Simulation summary

| compound | space group | system | method | remark | result | experiment |
|---|---|---|---|---|---|---|
| Ag4Si2SeSTe4 | Cm, monoclinic | - | LDA | doubtful: it includes the strain energy of another functional's geometry | energy of mixing from Ag2SiSeTe2 and Ag2SiSTe2 in the Cmc21 structure 0.604 meV/atom | - |
| Rh3Pt7 | - | film, in (100) orientation,, ~14 Å thick ({110} of the parent cubic lattice), outermost Pt replaced by Ru | PBEsol | - | density of states within about 0.2 eV of the Fermi level 1.619 states/eV per atom; spin polarisation near the Fermi level 6.22 %; largest spin moment on one atom 0.894 μB | - |
| SrPbCa2Zn2S6 | Amm2, orthorhombic | - | B3PW91 | - | onset of strong absorption (10 per μm) 4.354 eV; reflectance at 589 nm 17.03 %; refractive index at 589 nm 2.405; extinction coefficient at 589 nm 0.000; refractive index at 193 nm 2.472; extinction coefficient at 193 nm 1.792 | - |
| YScTe3 | P2_1/m, monoclinic | - | r2SCAN | - | volume 33.3 Å³/atom | - |
| Ti2TaNbCo12 | P4/mmm | neutral Ti vacancy, 32-atom cell | PBEsol | - | density of states within about 0.4 eV of the Fermi level 1.220 states/eV per atom; spin polarisation near the Fermi level -42.55 %; net spin moment of the cell 20.14 μB; largest spin moment on one atom 1.133 μB | - |
| ScPd6Ge2 | P-62m, hexagonal | - | PBEsol | - | elastic constant C33 170.6 GPa; elastic constant C44 54.60 GPa; Poisson's ratio (Hill average) 0.371; longitudinal speed of sound in a polycrystal 4.679 km/s; transverse speed of sound in a polycrystal 2.119 km/s; elastic Debye temperature 288.0 K | - |
| V2Pd | P4/nmm, tetragonal | - | r2SCAN | - | elastic constant C33 241.5 GPa; elastic constant C44 46.76 GPa; Poisson's ratio (Hill average) 0.374; longitudinal speed of sound in a polycrystal 5.601 km/s; transverse speed of sound in a polycrystal 2.514 km/s; elastic Debye temperature 351.9 K | - |
| InGa4Al2As7 | R3m, rhombohedral | neutral As vacancy (site 3 of 7), 42 atoms per supercell | HSE06 | doubtful | net spin moment of the cell 0.500 μB; largest spin moment on one atom 0.056 μB | - |
| SnO2 | Pnma | - | HSE06 | - | volume 13.6 Å³/atom | SnO2 (P42/mnm): volume = 11.97 Å³/atom (diffraction) |
| MnPt2Al | P4/mmm, tetragonal | - | PBEsol | not the ground state | elastic constant C12 101.7 GPa; elastic constant C13 162.4 GPa; elastic constant C33 272.4 GPa; elastic constant C44 98.14 GPa; largest spin moment on one atom 3.869 μB; Poisson's ratio (Hill average) 0.315 | - |
| 4Hb-tantalum(IV) selenide | - | Ta-site Na (site 2 of 2), 25% Na-doped | HISS | - | density of states within about 0.4 eV of the Fermi level 0.449 states/eV per atom | - |
| Nb2CrMn | P4/mmm, tetragonal | neutral Cr vacancy, 32 atoms per supercell | BLYP | - | density of states within about 0.4 eV of the Fermi level 0.823 states/eV per atom | - |
| Sc8Se6Te5S | Pm | - | vdW-DF-cx | doubtful: it includes the strain energy of another functional's geometry | energy of mixing from Sc4Se3Te3 and Sc4Se3S3 in the R-3m structure 5.849 meV/atom | - |
| ordered In0.25Al0.75P | P-4m2, tetragonal | neutral In-on-Al antisite (site 2 of 4), 32 atoms per supercell | DD-RSH-CAM | - | calculated widest gap near the Fermi level 2.099 eV; calculated gap between filled and empty levels 2.099 eV | - |
| RhNi2Al3 | P4/mmm, tetragonal | (101) surface, 13.8 Å thick film | HSE06 | - | calculated band gap 0.00 eV | - |
| Fe2CoPt3 | - | (010) film, about 11 Å thick ({110} on the underlying tetragonal axes), with Cu for the outermost Fe | PBEsol | - | work function 5.11 eV | - |
| Na2MgZrSe4 | P2/m, monoclinic | - | PBEsol | - | mean distance from Na to its 6 nearest neighbours 2.967 Å | - |
| Ba4Ir2AlGa | Pm, monoclinic | - | rMS-RPBEl | - | density of states within about 0.4 eV of the Fermi level 0.916 states/eV per atom | - |
| Sc3Pt2Au | P4/mmm, tetragonal | neutral Au-on-Sc antisite (8-fold site), 24-site supercell, all Δμ = 0 relative to the elemental phases | HSE06 | doubtful: it includes the strain energy of another functional's geometry | defect formation energy 1.45 eV | - |
| ordered In0.5Ga0.5Sb | Pmc2_1, orthorhombic | (110) surface, 11.6 Å thick film | SCAN+rVV10 | doubtful: it includes the strain energy of another functional's geometry | surface energy 0.53 J/m2 | - |
| SrMg2Cu2Sn2 | R-3m, rhombohedral | (11-20) surface, 11.2 Å thick film | HSE06 | - | work function 3.94 eV | - |
| Y3Ni2Zn | P4/mmm, tetragonal | (101) surface, 9.7 Å thick film | HSE06 | - | work function 3.43 eV | - |
| Ba2MgZnGe2 | C2/m, monoclinic | - | SevenNet-0 (machine-learned potential) | - | energy of formation -0.51 eV/atom | - |
| YLu3Sc4In2N10 | C2 | - | PBEsol | - | energy of formation -1.55 eV/atom | - |